DFT results

SiGe(010) slab in Imm2, hydrogen-terminated film, 6.5 Å thick / DFT-HSE06 / computed band gap 1.46 eV [expt.: Si0.5Ge0.5 (alloy, amorphous): optical gap 1.43 eV (film, hydrogenated a-Si,Ge:H, about 50 at.% Ge, magnetron sputtered, Tauc plot)]
InGaNSb in P3m1, (11-20) surface, 3.9 Å film / RPBE+D3 / ionization potential 4.81 eV
rhombohedral Ni3C, Pt_Ni, 1 of 24 replaced / DFT-PBEsol / substitution energy 0.53 eV
TaWO4(110) slab in I4_1md, 7.4 Å thick / DFT-PBE / vacuum work function 4.79 eV
HgSb4 in P2_1/c / DFT-PBEsol / computed direct gap E_g,dir 0.717 eV
FeNiAs4 in R-3m / DFT-PBEsol / unit-cell edge length a 4.082 Å / unit cell dimension c 19.53 Å / density 7.321 g/cm3 / mean NN distance 2.453 Å / minimum nearest-neighbour distance 2.424 Å [expt.: Fe0.5Ni0.5As2 (alloy, loellingite, Pnnm): density 7.28 g/cm³]
TiSnO4 in I-4m2, Sb_Sn, 1 of 5 replaced / SevenNet-l3i5 (machine-learned potential) / substitution energy 1.00 eV
monoclinic CsH2PO4 in P2_1/m / DFT-HSE06 / computed band gap 7.11 eV
MgCd3S2Se2 in P3m1, Au substituting for Mg, 1 in 4 / rSCAN (remark: doubtful: the moment doesn't fit the electron count, so bands are partly filled on this k-mesh) / net spin magnetisation per cell 0.778 μB / maximum spin magnetic moment on a single atom 0.196 μB
Cs2PdC2(11-20) slab in P-3m1, 5.7 Å thick / DFT-PBE / surface energy per unit area 0.14 J m⁻²
IrPt in R-3m, neutral Pt-on-Ir antisite, 32-atom cell / DFT-PBEsol / electronic DOS in a window of about ±0.4 eV centered on the Fermi energy 1.296 states/eV per atom
PtTe, (10-10) surface slab, approx. thickness 7 Å, Se instead of the outermost Te / DFT (LDA) / electronic DOS in a window of about ±0.2 eV centered on the Fermi energy 0.642 states/eV per atom
Ti2Pt2GeSi in R3m, V_Ge (q = 0), 24-atom cell, chemical potentials of the pure elements / DFT-PBEsol / formation energy 4.01 eV
Mg2GeHfO6 in R3, V_Ge (q = 0), 40 atoms per supercell / DFT-r2SCAN / mean outward displacement of first-shell atoms from the defect site 0.268 Å / largest atomic shift in the host crystal 0.346 Å
Si7Ge in Cm, Ga substituting for Ge, 1 in 4 / DFT-PBE / substitution energy 0.47 eV
BiSbS3, two-dimensional structure / DFT-PBE / hole conductivity effective mass (directional harmonic mean) 1.371 m₀
BiSb5Te9 in Cm, two-dimensional structure, thickness 1 layer / PBE+D3(BJ) / ionization potential 4.97 eV
Hf4Zr6AlVN12 in C2 / DFT-r2SCAN (remark: doubtful: it includes the strain energy of another functional's geometry) / enthalpy of formation -1.77 eV/atom
W3GeSi5 in Cm / DFT-PBE (remark: doubtful: it includes the strain energy of another functional's geometry) / enthalpy of formation -0.24 eV/atom
HfO2 in P4_2/nmc / DFT (LDA) / computed band gap 4.48 eV [expt.: HfO2 (P21/c): band gap 5.9 eV]
InGaAlP3 in Imm2 / DFT-PBEsol (remark: doubtful: it includes the strain energy of another functional's geometry) / enthalpy of formation -0.38 eV/atom
matlockite (PbFCl) in P4/nmm, I substituting for Cl, 1 in 8 / DFT (LDA) / computed largest energy gap near the Fermi level 2.712 eV / computed highest occupied to lowest unoccupied eigenvalue gap 2.712 eV [expt.: undoped PbFCl (P4/nmm): band gap 5.2 eV (single crystal, reflection spectroscopy)]
thenardite (Na2SO4) in Fddd / DFT-PBE / enthalpy of formation -1.83 eV/atom [expt.: formation enthalpy -1387.1 kJ/mol, or -2.0537 eV/atom (298.15 K)]
infinite-layer SrFeO2, P_O, x_P = 6.25% / DFT-PBE / electronic DOS in a window of about ±0.4 eV centered on the Fermi energy 0.533 states/eV per atom / degree of spin polarisation around E_F -53.47 % / net spin magnetisation per cell 25.98 μB / maximum spin magnetic moment on a single atom 3.018 μB
W2Se3Te in Pmn2_1 / DFT (LDA) / hole conductivity effective mass (directional harmonic mean) 1.028 m₀
LiMnAs in P4/nmm, (100) surface, 9.6 Å film / DFT-PBEsol (remark: not the ground state) / electronic DOS in a window of about ±0.2 eV centered on the Fermi energy 0.495 states/eV per atom / degree of spin polarisation around E_F -7.97 % / maximum spin magnetic moment on a single atom 2.918 μB
alpha-V2O5(010) slab in Pmmn, 17.3 Å thick / DFT-PBE (remark: doubtful: it includes the strain energy of another functional's geometry) / surface energy per unit area 0.47 J m⁻²
MoAl5 in P6_322 / r2SCAN+rVV10 / electronic DOS in a window of about ±0.4 eV centered on the Fermi energy 0.180 states/eV per atom
1T-TiS2, (0001) biaxial strain, ε_∥ = +1.5% / rSCAN / electronic DOS in a window of about ±0.4 eV centered on the Fermi energy 0.140 states/eV per atom
InAl3N4(11-20) slab in P3m1, 6.4 Å thick / DFT (LDA) / electron affinity χ 4.23 eV
hcp Ru in P63/mmc, neutral B interstitial, 36-atom cell, from the pure elements / DFT-r2SCAN (remark: doubtful: it includes the strain energy of another functional's geometry) / formation energy 0.88 eV
GaAl2As3 in Imm2 / HSE06@PBE / computed band gap 2.07 eV